DFT results

Within r2SCAN+rVV10, LiSe<sub>4</sub>SiY (space group P2<sub>1</sub>) is found to have a formation enthalpy of -1.31 eV/atom.
PSi<sub>5</sub>V<sub>3</sub> (space group C2) was studied in r²SCAN, where its formation enthalpy equals -0.47 eV/atom.
Within r²SCAN, KFe<sub>2</sub>P<sub>2</sub> (potassium iron phosphide) (space group I4/mmm) is found to have a formation enthalpy of -0.50 eV/atom.
Within HSE06, Li<sub>2</sub>Ba<sub>2</sub>O<sub>3</sub> (lithium barium oxide) (space group I2<sub>1</sub>3) is found to have a formation enthalpy of -2.18 eV/atom.
Within r²SCAN, Sr2HfTiO6 (space group Pc) is found to have a formation enthalpy of -3.54 eV/atom.
Na2IrC2 (space group P-3m1) was studied in r²SCAN, where its formation enthalpy equals 0.21 eV/atom.
In the lab, LiFeO2 (cubic, Fm-3m) shows a formation enthalpy of -769 kJ/mol (298 K). Within r2SCAN+U, LiFeO2 (space group P41212) is found to have a formation enthalpy of -1.92 eV/atom.
tetragonal YMn4Al8 (space group I4/mmm) was studied in r²SCAN, where its formation enthalpy equals -0.37 eV/atom.
intermetallic LiMg (space group R-3m) was studied in r²SCAN, where its formation enthalpy equals -0.05 eV/atom.
Within r²SCAN, Ca2CrReO6 (space group P21/c) is found to have a formation enthalpy of -2.60 eV/atom.
Within r²SCAN, ZrMo2GaC2 (space group P63/mmc) is found to have a formation enthalpy of -0.44 eV/atom.
BrI<sub>3</sub>Pb<sub>3</sub>S (space group P2<sub>1</sub>/m) was studied in PBE, where its formation enthalpy equals -0.67 eV/atom.
BiP6F3 (space group P-1) was studied in r2SCAN+rVV10, where its formation enthalpy equals -1.04 eV/atom.
Within r2SCAN+rVV10, As<sub>4</sub>Mg<sub>7</sub>Se<sub>6</sub>Zr<sub>3</sub> (space group R-3m) (no spin) is found to have a formation enthalpy of -1.35 eV/atom.
Within r2SCAN+rVV10, half-Heusler BiRhZr is found to have a formation enthalpy of -0.84 eV/atom.
BaCuSb (barium copper antimonide) (space group P6<sub>3</sub>/mmc) was studied in HSE06, where its formation enthalpy equals -0.88 eV/atom.
Within r²SCAN, intermetallic HfCo<sub>2</sub>Be (space group Fm-3m) is found to have a formation enthalpy of -0.19 eV/atom.
Within PBE, LaOs<sub>3</sub>B<sub>2</sub> (lanthanum osmium boride) (space group P6/mmm) is found to have a formation enthalpy of -0.24 eV/atom.
Within r2SCAN+U, CaFe<sub>11</sub>O<sub>16</sub> (calcium iron oxide) (space group Pm) is found to have a formation enthalpy of -1.75 eV/atom.
CeGeO4 (space group I41/a) was studied in r2SCAN+U, where its formation enthalpy equals -2.82 eV/atom.
In experiments on NaYF4 (alloy, P-6), the formation enthalpy is -2311 kJ/mol (298 K, oxide melt solution calorimetry). Within PBE, NaYF4 (space group I41/amd) is found to have a formation enthalpy of -3.68 eV/atom.
As measured, FeVO4 (P-1) has a formation enthalpy of -277.72 kcal/mol (298 K). Within r²SCAN, FeVO4 (space group Cmcm) is found to have a formation enthalpy of -2.15 eV/atom.
Within r2SCAN+D4, I<sub>4</sub>Ir<sub>2</sub>Te (space group P-1) is found to have a formation enthalpy of -0.20 eV/atom.
Measurements on GdIr2 (Fd-3m) find a formation enthalpy of -210 kJ/mol (powder, direct synthesis calorimetry). Within r²SCAN, GdIr2 (space group P63/mmc) is found to have a formation enthalpy of -0.82 eV/atom.